MoP2O7 (C2/c) by HSE06 => calculated E<sub>g</sub> (direct) 1.78 eV
Rh$_2$USi$_2$ (I4/mmm, No. 139) by r2SCAN => nearest-neighbour Si–Si distance 2.40 Å, Rh–Si nearest-neighbor distance 2.41 Å, U–Si nearest-neighbor distance 3.11 Å
Na<sub>2</sub>CaEuF<sub>8</sub> (sodium calcium europium fluoride) (I-4m2), Eu-151 Moessbauer spectrometry by r2SCAN => europium isomer shift referenced to EuF<sub>3</sub> 8.7 mm/s
skutterudite NdOs<sub>4</sub>Sb<sub>12</sub> by r2SCAN => wavelength of the dip in reflectivity 610 nm, reflectivity at the dip wavelength 45 %
RaGdFe<sub>2</sub>O<sub>5</sub> (radium gadolinium iron oxide) (P4/mmm) by r2SCAN+U => m<sub>e</sub>* 7.40 m₀
intermetallic Ba<sub>2</sub>Sr<sub>2</sub>Ca (Immm) by r2SCAN => E<sub>f</sub> 0.03 eV atom⁻¹
VKCs$_2$I$_6$ (C2/m, No. 12) by HSE06 => calculated E<sub>g</sub> (direct) 1.96 eV, calculated energy gap including spin-orbit interaction 1.83 eV
Pd<sub>5</sub>GeSb (P4/mmm) by r2SCAN => E<sub>f</sub> -0.45 eV atom⁻¹
intermetallic Au<sub>2</sub>Pb (Fd-3m) by r2SCAN (remark: metallic, and in good metals electrons carry most of the heat) => bulk/shear modulus ratio 4.30, longitudinal wave speed c<sub>L</sub> 2.86 km s⁻¹, shear sound velocity 1.21 km s⁻¹, v<sub>m</sub> 1.36 km s⁻¹, Debye temperature T<sub>D</sub> 146 K, minimum lattice thermal conductivity 0.38 W/(m K) [measured: Au2Pb (low-temperature primitive orthorhombic, Pbcn): Debye temperature 133 K (calorimetric, low-temperature heat capacity)]
intermetallic Mg<sub>2</sub>PdZn<sub>3</sub> (R-3m) by r2SCAN => unscreened free-electron (Drude) plasma energy 6.44 eV, lowest of the three principal unscreened plasma energies 5.85 eV, lowest plasmon energy 11.70 eV, localized surface plasmon resonance quality factor −ε<sub>1</sub>/ε<sub>2</sub> at 633 nm 0.64, fraction of incident sunlight absorbed by an opaque specimen 29 %, T<sub>vis</sub> of a 10 nm film 23 %
SrPt<sub>4</sub>Ge<sub>2</sub> (strontium platinum germanide) (P4<sub>2</sub>/mnm) by r2SCAN => free-carrier plasma frequency 3.75 eV, √⟨v_F²⟩ 4.80 ×10⁵ m/s, bulk resistivity × electron mean free path 18.4 ×10⁻¹⁶ Ω m², ω<sub>p</sub>,min 2.76 eV, Drude plasma energy (maximum over directions) 5.20 eV, resistivity–mean free path product along the best axis 10.8 ×10⁻¹⁶ Ω m²
LiInUCl<sub>6</sub> (lithium indium uranium chloride) (P-31c) by r2SCAN+U => electron DOS effective mass 16 m₀, conduction band effective density of states N<sub>c</sub> at 300 K 1.6e+21 per cm³, energy separation to the next conduction band of the same spin 0.00 eV, energy separation to the opposite-spin conduction band minimum 0.93 eV, effective mass of holes 1.4 m₀, hole DOS mass m<sub>dh</sub> 0.79 m₀